## tetragonal BaMoO4
PBE0 results
calculated band-gap energy: 6.5 eV
experimental value: band gap = 4.43 eV (Urbach fit of absorption edge)

## CsSb5Te8 (C2/m, No. 12)
HSE06 results
calculated band-gap energy: 0.6 eV